Calculated properties

| crystal | space group | case | experiment | theory | remark | result |
|---|---|---|---|---|---|---|
| Ni3Fe | P-6m2 | - | Ni3Fe (Cu3Au type, Pm-3m): saturation moment per atom 1.2 μB (ordered, approximate) | SCAN | - | total magnetic moment per atom 1.3 μ_B/atom |
| VMnAs | P4/nmm | - | volume 14.97 Å³/atom (diffraction) | PBEsol | - | atomic volume 13 Å^3/atom |
| RbNbF3 | Pm-3m | - | - | rSCAN | - | DOS within ~0.2 eV of E_F 1.240 states/eV per atom |
| rock salt lithium chloride | - | P = 4.5 GPa | - | revPBE+D3(BJ) | - | hole eff. mass (directional harmonic avg.) 1.175 m_0 |
| HfZr3S8 | - | sheet | - | r2SCAN | - | E_vac − E_CBM 5.2 eV |
| ZnSnO3 | R32 | started as R32 | - | rigid-ion Morse (force field) | - | bulk modulus B 160 GPa |
| CdCoO3 | P4/mmm | initial space group P4/mmm | - | LAK | doubtful: it includes the strain energy of another functional's geometry | enthalpy of formation -1.0 eV atom⁻¹ |
| ordered W0.5Mo0.5Te2 | P-6m2 | +0.8% isotropic strain within the (0001) plane | - | rev-vdW-DF2 | - | a 3.578 Å; unit cell dimension c 14.05 Å; mass density 8.424 g cm⁻³; mean NN distance 2.746 Å; min. Mo–1NN distance 2.744 Å; longest Mo bond length in the first coordination shell 2.744 Å |
| L10 NiCu | - | - | - | PBE | - | lowest optical phonon frequency at Γ (imaginary shown as negative) 190.5 1/cm |
| wurtzite beryllium telluride | - | - | BeTe (zinc blende (B3), F-43m): bulk modulus 66.8 GPa (powder, 300 K) | GFN1-xTB (tight binding) | - | bulk modulus B 88 GPa |
| platinum disulfide | P-3m1 | -1% isotropic strain within the (0001) plane | PtS2 (P-3m1): highest zone-centre phonon 343 cm⁻¹ (film, Raman) | GFN1-xTB (tight binding) | without LO-TO splitting | top zone-centre optical mode 245 1/cm |
| Cd3Hg3SSe5 | P3m1 | - | - | PET-OMAD-S (machine-learned potential) | - | atomic volume 28 Å^3/atom |
| BaBrI | F-43m | at 8 GPa | - | r2SCAN | - | atomic volume 36 Å^3/atom |
| LiBiO2 | R-3m | - | - | PBE+D3(BJ) | - | enthalpy of formation -1.4 eV atom⁻¹ |
| rock-salt SnTe | Fm-3m | - | longitudinal speed of sound 3005 m/s, or 3.005 km/s, transverse speed of sound 1838 m/s, Debye temperature 150 K (rock salt, 300 K) | LDA | - | longitudinal sound speed in the polycrystalline material 3.748 km s⁻¹; polycrystalline transverse sound velocity 2.201 km s⁻¹; Debye temperature from elastic constants 233.3 K |
| ordered Ba0.5Sr0.5F2 | P4/nmm | - | - | PBE | doubtful: it includes the strain energy of another functional's geometry | enthalpy of formation -3.9 eV atom⁻¹ |
| tetragonal perovskite barium titanate | - | uniaxial [001] strain of -2% | BaTiO3 (P4mm): band gap 3.2 eV (undoped) | HSE06 | - | calculated band gap 3.2 eV |
| ordered Sn0.5Si0.5O2 | P21/c | uniaxial [100] strain of +1% | - | HSE06@PBE | - | calculated band gap 3.9 eV |
| LaNdO3 | P3m1 | -1.6% isotropic strain within the (0001) plane | - | LDA | - | a 3.744 Å; unit cell dimension c 6.042 Å; mass density 7.497 g cm⁻³; mean NN distance 2.332 Å; min. O–1NN distance 2.238 Å; longest O bond length in the first coordination shell 3.086 Å |
| MoN | F-43m | - | - | PET-OMAD-S (machine-learned potential) | doubtful: it includes the strain energy of another functional's geometry | relative energy E_rel (reference: P63mc structure) 411.7 meV per atom |
| ScPb2TaO6 | Pmm2 | -0.5% biaxial strain in the (001) plane | - | PBEsol | - | energy relative to the unstrained structure 0.573 meV per atom; average in-plane stress (σ_xx + σ_yy)/2 (tensile > 0) -1.152 GPa |
| ordered Ge0.5Si0.5O2 | P-6m2 | P = 4 GPa | - | r2SCAN | - | conduction-band effective mass 0.55 m_0 |
| MgLaYO4 | I4mm | - | - | LDA | - | enthalpy of formation -3.5 eV atom⁻¹ |
| BaPbHf2O6 | P4/mmm | - | - | PBE | doubtful | hole eff. mass (directional harmonic avg.) 1.570 m_0 |